DFT results

* Al2Cu2TeS3(20-1) surface [C2, no. 5], outermost layer S, subsurface Al, from the bulk band edges: r2SCAN meta-GGA IP 5.5 eV
* InMgBr3(101) surface [Pnma, no. 62], outermost layer In, subsurface Br, In, 2 Br and Mg, from the bulk band edges: r²SCAN+rVV10 IP 4.9 eV
* Sr6Si2O(010) surface [P21/c, no. 14], outermost layer Sr, subsurface Sr and Si, from the bulk band edges: r2SCAN meta-GGA IP 2.0 eV
* anti-ReO3 cuprous nitride(100) surface, outermost layer half a layer of Cu, subsurface Cu2N, from the bulk band edges: r2SCAN meta-GGA IP 3.5 eV
* Ba3Ga10GeO20 [C2/m], (100) surface, ending in 2 O over Ba, from the bulk band edges: r2SCAN meta-GGA IP 5.8 eV
* SnSr3S4(100) surface [I4/mmm, no. 139], outermost layer SnSr3S4, subsurface SnSr3S4, from the bulk band edges: HSE06 hybrid DFT IP 3.7 eV
* Ce2N2Se(10-10) surface [P-3m1, no. 164], outermost layer half a layer of Se, subsurface CeN, from the bulk band edges: HSE06 hybrid DFT IP 5.7 eV
* cesium tetrathiomolybdate(001) surface [Pnma, no. 62], outermost layer Cs, subsurface 2 S, from the bulk band edges: HSE06 hybrid DFT IP 5.5 eV
* VAgOF4(100) surface [P21/c, no. 14], outermost layer F, subsurface AgO, from the bulk band edges: r2SCAN meta-GGA IP 7.1 eV
* IOF3 [P212121], (011) surface, ending in F over F and F, from the bulk band edges: HSE06 hybrid DFT IP 9.1 eV
* CrBa2O4(010) surface [P21/c, no. 14], outermost layer half a layer of Ba2O2, subsurface Ba, pattern: 1 of 2 that end so, from the bulk band edges: r²SCAN+U IP 2.4 eV
* Cd4TeSe3(100) surface [P-43m, no. 215], outermost layer half a layer of Cd, subsurface TeSe, from the bulk band edges: HSE06 hybrid DFT IP 5.7 eV
* Ba3Sb4 [Fdd2], (130) surface, ending in half a plane of Sb over half a plane of Sb, 2.5 Ba (out of 3 Ba) and Sb, from the bulk band edges: HSE06 hybrid DFT IP 3.5 eV
* SnBrCl(001) surface [Pnma, no. 62], outermost layer Br, subsurface Sn, from the bulk band edges: HSE06 hybrid DFT IP 7.1 eV
* chalcopyrite BeGeP2(001) surface, outermost layer half a layer of P, subsurface BeGe, from the bulk band edges: HSE06 hybrid DFT IP 6.0 eV
* half-Heusler SnPtTh(110) surface, outermost layer SnPtTh, subsurface SnPtTh, from the bulk band edges: HSE06 hybrid DFT IP 4.1 eV
* CrY4OS6(110) surface [Pmn21, no. 31], outermost layer half a layer of Cr, subsurface 2 S, from the bulk band edges: HSE06 hybrid DFT IP 4.9 eV
* HgCd2Te2Se [Cmc21], (100) surface, ending in Cd over Te, from the bulk band edges: r²SCAN+rVV10 IP 5.4 eV
* manganese selenite(011) surface [P21/c, no. 14], outermost layer O, subsurface Mn and SeO2, from the bulk band edges: r²SCAN+U IP 5.7 eV
* Cd3Mg2TeS4(100) surface [I-4m2, no. 119], outermost layer Cd3Mg2TeS4, subsurface Cd3Mg2TeS4, from the bulk band edges: r²SCAN+rVV10 IP 5.5 eV
* Sn5SrBa4O15(001) surface [P4/mmm, no. 123], outermost layer BaO, subsurface SnO2, BaO, SnO2 and SrO, from the bulk band edges: r2SCAN meta-GGA IP 3.9 eV
* filled skutterudite Ru4CeP12(100) surface, outermost layer 4 P, subsurface 4 Ru, from the bulk band edges: r2SCAN meta-GGA IP 5.2 eV
* strontium stannate(011) surface [Imma, no. 74], outermost layer half a layer of O, subsurface Sn, from the bulk band edges: r2SCAN meta-GGA IP 7.5 eV; vs lab value: SrSnO3 (Pnma): ionisation energy 7.923 eV (film, 11 nm, in situ UPS)
* strontium hydroxide(101) surface [Pnma, no. 62], outermost layer half a layer of O, subsurface 2 H, from the bulk band edges: r2SCAN meta-GGA IP 5.7 eV